Simulation summary

Within SCAN, Ga1 In1 O6 Sc2 in #146 (+1.5% (0001) biaxial strain) is found to have a me* of 0.42 m_e.

Within SevenNet-0 (machine-learned potential), Bi1 O6 Sn2 Ta1 in #148 (remark: without LO-TO splitting) is found to have a top zone-centre optical mode of 654 cm⁻¹.

GeSi2O6 in C222 was studied in PBE (remark: doubtful), where its hole effective mass (harmonic mean over directions) equals 3.064 m_e.

α′-Ag3In was studied in PBE, where its volume equals 18.9 Å³ per atom. As measured, Ag3In (Pm-3m) has a volume of 17.79 Å³/atom (diffraction).

Within r2SCAN, Si1 Sn1 in #221 is found to have a Fermi velocity averaged over the Fermi surface of 14.08 10⁵ m/s and a total energy with respect to the Cm structure of 556.1 meV per atom.

Ag2 Cu1 Sn1 in #11 (+2.4% (001) biaxial strain) was studied in PBE, where its mean in-plane stress (negative in compression) equals 1.465 GPa.

Within PBE, a sheet of NbSSe is found to have a density of electronic states g(E) within roughly 0.2 eV on either side of the Fermi level of 0.683 states/eV per atom.

fluorite-type copper dialuminide was studied in PET-OMAD-S (machine-learned potential), where its Voigt–Reuss–Hill shear modulus equals 53.57 GPa, its VRH-averaged elastic modulus E equals 136.1 GPa, its single-crystal elastic constant C11 equals 159.1 GPa, its single-crystal elastic constant C12 equals 68.90 GPa, its single-crystal elastic constant C44 equals 60.08 GPa and its Hill-averaged Poisson ratio equals 0.271. As measured, CuAl2 (I4/mcm) has a shear modulus of 41.4 GPa (4.2 K, ultrasonic pulse-echo) and a Poisson's ratio of 0.34 (4.2 K, ultrasonic pulse-echo). As measured, CuAl2 (theta phase, I4/mcm) has a Young's modulus of 109.9 GPa (4.2 K, pulse-echo-overlap ultrasound).

Cd10 S1 Se9 in #8 was studied in SevenNet-0 (machine-learned potential), where its volume equals 29.6 Å³ per atom.

Within PBEsol, O5 Sn1 W1 in #107 is found to have a calculated band-gap energy of 2.17 eV.

Ge1 Hf1 O4 in #65 was studied in PBE, where its unit-cell parameter a equals 6.591 Å, its cell length b equals 6.719 Å, its c equals 3.078 Å, its ρ equals 7.678 g/cc, its average nearest-neighbor distance equals 1.961 Å and its shortest Hf nearest-neighbour distance equals 2.066 Å.

H1 Li1 O6 V2 in #146 (in the unit cell of LiHNb2O6) was studied in HSE03, where its calculated minimum direct band gap equals 3.700 eV.

Se6 Sn5 Zn1 in #35 was studied in rVV10, where its density of electronic states g(E) within roughly 0.4 eV on either side of the Fermi level equals 0.212 states/eV per atom.

As1 Ga3 N2 in #156 (-0.5% (0001) biaxial strain) was studied in r2SCAN, where its volume equals 14.7 Å³ per atom.

Within PBE, a two-dimensional (2D) nanosheet of Bi1 Ge1 Sb1 Te4 (remark: doubtful) is found to have an electron affinity (EA) of 4.63 eV.

Within PBE, orthorhombic perovskite lanthanum chromite (in the unit cell of YCrO3) is found to have a largest local spin magnetic moment μ_spin of 2.242 Bohr magnetons. In experiments on unstrained LaCrO3 (Pnma), the ordered moment is 2.8 μB (for Cr, give or take 0.2).

Within PBE, Se1 Sn2 Te1 in #166 is found to have a volume of 30.3 Å³ per atom.

Within PBEsol, Lu1 Zr1 in #8 (-0.8% uniaxial strain parallel to [010]) is found to have a longest Zr–X distance (X = first-shell neighbor) of 3.376 Å and an average strain perpendicular to the loading direction of 0.176 %.

Within SevenNet-0 (machine-learned potential), Co1 Ir1 Ru2 Si8 in #166 is found to have a lowest zone-center optical phonon frequency (negative if imaginary) of 33.19 cm⁻¹.

Within HSE06@PBE, Ga2 S2 Te1 in #109 is found to have a calculated minimum direct band gap of 3.083 eV.

Within PBE, Fe2CoNi2 in R-3m (remark: doubtful: it includes the strain energy of another functional's geometry) is found to have a formation energy of 0.03 eV per atom.

Within PBE, rutile-type nickel fluoride (remark: not the ground state) is found to have a largest local spin magnetic moment μ_spin of 1.770 Bohr magnetons. Experiment gives it an ordered moment of 2 μB (rutile, for Ni).

Al2 As1 Ga2 Sb3 in #5 was studied in PET-OMat-S (machine-learned potential), where its formation energy equals -0.20 eV per atom.

CsCl-type rubidium bromide (+2.25% strain along [110], no Poisson relaxation) was studied in PBE, where its strain energy per atom equals 1.251 meV per atom and its σ (uniaxial, tension positive) equals 0.466 GPa.

Within PBE+D3(BJ), 3R-niobium diselenide in #160 is found to have a bulk resistivity × MFP, basal plane of 11.62 10⁻¹⁶ Ω m² and a ρ0λ along c of 60.79 10⁻¹⁶ Ω m².

filled skutterudite LaFe4As12 in #204 was studied in PBE, where its net magnetization equals 0.04 Bohr magnetons per atom. When LaFe4As12 (Im-3) is measured, the saturation moment per atom is 0.0071 μB (filled skutterudite, polycrystal).

Within PBE, PbSiGe2 in P3m1 (at 4.5 GPa) is found to have a volume of 25.1 Å³ per atom.

Mo1 Se8 W3 in #25 (+3% (010) biaxial strain) was studied in GFN1-xTB (tight binding), where its me* equals 0.85 m_e.

Within PBE+rVV10L+U, ilmenite-type MnNiO3 (+1.6% (0001) biaxial strain) is found to have a largest local spin magnetic moment μ_spin of 3.034 Bohr magnetons. Measurements on unstrained MnNiO3 (R-3) find an ordered moment of 2.2 μB (for Mn, neutron diffraction).

potassium niobate (KNbO3) in #221 was studied in PBE, where its ρ equals 4.582 g/cc, its average nearest-neighbor distance equals 2.180 Å, its unit-cell parameter a equals 4.026 Å and its mean K-site bond distance (CN = 12) equals 2.847 Å. Experimentally, KNbO3 (Pm-3m) has a density of 4.634 g/cm³ (cubic perovskite, calculated from crystal structure) and a = 4.007 Å (perovskite, single lattice constant given, cubic cell implied).

Ba1 Hf3 O6 in #123 was studied in PBE, where its volume equals 14.1 Å³ per atom.

Within r2SCAN+rVV10, Ag1 In4 in #139 is found to have a density of electronic states g(E) within roughly 0.2 eV on either side of the Fermi level of 0.402 states/eV per atom.